Simulation summary

Q: What does rVV10 give for GeCl2F3I [Cmce]?
A: The V/N is 22.9 Å3/atom.

Q: What does PBEsol give for RbKNaSb [P$\bar{6}$m2]?
A: The V/N is 38.5 Å3/atom.

Q: What does HSE06 give for Zr$_{3}$AlO [Cmcm] (+1.5% biaxial strain parallel to (001), zero out-of-plane strain)?
A: The D(E) averaged from about 0.2 eV below to about 0.2 eV above E$_{F}$ is 0.423 states/eV per atom, the ΔE vs. the undeformed cell is 7.965 meV atom⁻¹ and the average of the two in-plane principal stresses (tension taken as positive) is 4.797 GPa.

Task: estimate the r2SCAN result for Ni$_{2}$AgS$_{4}$ [P2/m] (external pressure of 3 GPa).
Answer: longest S–neighbour distance in the first coordination sphere 2.743 Å and ΔV/V$_{0}$ -3.252 %

Task: estimate the PET-OMat-S (machine-learned potential) result for La3CoGa5 [P-62m].
Answer: E$_{f}$ -0.54 eV/atom

Task: estimate the PBEsol result for ScMnPd$_{6}$ [P4/mmm].
Answer: G$_{VRH}$ 68.31 GPa, VRH Young's modulus 181.2 GPa, elastic modulus C$_{11}$ 226.7 GPa, elastic modulus C$_{12}$ 146.2 GPa, elastic modulus C$_{13}$ 147.0 GPa and elastic modulus C$_{33}$ 227.7 GPa

Task: estimate the DSH result for C$_{2}$H$_{9}$N$_{4}$Te$_{4}$P [Cc] (external pressure of 2.5 GPa).
Answer: theoretical lowest direct bandgap 2.272 eV

Task: estimate the LDA result for In3S4 [P-43m].
Answer: lowest optical-branch frequency at the BZ center (negative for an imaginary mode) 60.17 cm-1

Task: estimate the SOGGA result for Gd$_{2}$Zr$_{2}$O$_{7}$ [C2/m] (remark: doubtful).
Answer: CBM effective mass 1.69 m0

Q: What does LDA give for Ag₂ZnAlTe₄ [Ama2] (remark: doubtful: it includes the strain energy of another functional's geometry)?
A: The ΔE vs. I$\bar{4}$ order is 7.200 meV atom⁻¹.

Experimentally, Ar (solid, Fm-3m) has a bulk modulus of 2.7 GPa (temperature above 0 K).
Q: What does rVV10 give for Ar [R$\bar{3}$m]?
A: The compression modulus is 5 GPa.

Task: estimate the TM result for CuInSi$_{2}$O$_{6}$ [R3] (remark: doubtful).
Answer: harmonic average of the effective mass of holes over crystal directions 4.348 m0

Task: estimate the PBEsol+DMFT result for Mn$_{2}$IrCo$_{2}$PdAl$_{2}$ [P$\bar{4}$m2].
Answer: largest paramagnetic-state d-shell local moment at long times 3.586 Bohr magnetons and highest instantaneous on-site magnetic moment of the d electrons 3.741 Bohr magnetons

Task: estimate the r2SCAN+rVV10 result for La$_{2}$GeBr$_{2}$ [R$\bar{3}$m].
Answer: theoretical electronic band gap 0.61 eV

Q: What does r2SCAN+rVV10 give for Sn$_{2}$H$_{2}$Cl$_{4}$ [P2$_{1}$/c] (+2% (001) biaxial strain)?
A: The longest Cl–neighbour distance in the first coordination sphere is 2.357 Å.

Task: estimate the PBEsol result for Mn$_{2}$S$_{3}$ [R$\bar{3}$c] (-1% (0001) biaxial strain).
Answer: strain perpendicular to the (0001) plane 1.036 %

Q: What does PBEsol give for Sr$_{3}$C [Cmme]?
A: The E$_{f}$ is 0.54 eV/atom.

Measurements on Co (Fm-3m) find a volume of 11.17 Å³/atom (diffraction).
Q: What does PBEsol give for fcc Co?
A: The V/N is 10.4 Å3/atom.

Task: estimate the r2SCAN result for Li$_{2}$Ta$_{2}$SeS$_{3}$ [P3m1].
Answer: lowest optical-branch frequency at the BZ center (negative for an imaginary mode) 44.51 cm-1

Task: estimate the TPSS result for CPb$_{3}$ [Pmmn] (remark: doubtful: it includes the strain energy of another functional's geometry).
Answer: E$_{f}$ 0.88 eV/atom

Task: estimate the OFR2 result for Li$_{2}$PtF$_{6}$ [Fm$\bar{3}$m].
Answer: theoretical lowest direct bandgap 2.493 eV

Task: estimate the HSE12s result for BeAg₂GeSe₄ [Aem2].
Answer: theoretical electronic band gap 0.00 eV

Task: estimate the r2SCAN result for TiV$_{2}$Ta$_{3}$Ge$_{3}$ [Amm2] (shear strain of +2.25% between the [001] and [100] directions).
Answer: D(E) averaged from about 0.2 eV below to about 0.2 eV above E$_{F}$ 0.492 states/eV per atom, degree of spin polarisation around E$_{F}$ 44.49 % and maximum local spin moment 1.337 Bohr magnetons

Task: estimate the HSE06 result for La4GeAsTe2 [P2/m] (+0.5% biaxial strain in the (010) plane).
Answer: V/N 32.2 Å3/atom

Measurements on C10H8 (P21/c) at ambient pressure find a band gap of 5.0 eV (lower end of the quoted range of measured gaps).
Q: What does HSE06+D3(BJ) give for naphthalene (C$_{10}$H$_{8}$) (external pressure of 1.5 GPa) (remark: doubtful: the cell isn't fully relaxed)?
A: The theoretical lowest direct bandgap is 3.908 eV.

Q: What does PBEsol give for LuWO$_{4}$ [C2/c]?
A: The D(E) averaged from about 0.4 eV below to about 0.4 eV above E$_{F}$ is 0.470 states/eV per atom.

Task: estimate the r2SCAN result for CaAuBi [P6$_{3}$mc] (+1.5% (0001) biaxial strain).
Answer: strain perpendicular to the (0001) plane -1.109 %

Q: What does BEEF-vdW give for TaNi$_{6}$Cd [P4/mmm] (-1% (001) biaxial strain)?
A: The V/N is 12.8 Å3/atom.

Q: What does MACE-MPA-0 (machine-learned potential) give for Ni$_{7}$GaAs$_{2}$ [I4/mmm] (remark: without LO-TO splitting)?
A: The top zone-centre optical mode is 271 cm-1.

Task: estimate the HSE06 result for LiVBr$_{4}$ [P2/m] (up-up-down magnetic order).
Answer: net magnetic moment μ 0.11 μB/atom

Q: What does r2SCAN give for La$_{4}$Ni$_{3}$O$_{8}$ [I4/mmm] (external pressure of 2 GPa)?
A: The theoretical electronic band gap is 0.00 eV.

Q: What does rev-vdW-DF2 give for RuBi$_{2}$AlO$_{6}$ [R$\bar{3}$]?
A: The D(E) averaged from about 0.2 eV below to about 0.2 eV above E$_{F}$ is 0.452 states/eV per atom, the degree of spin polarisation around E$_{F}$ is -84.81 % and the maximum local spin moment is 0.715 Bohr magnetons.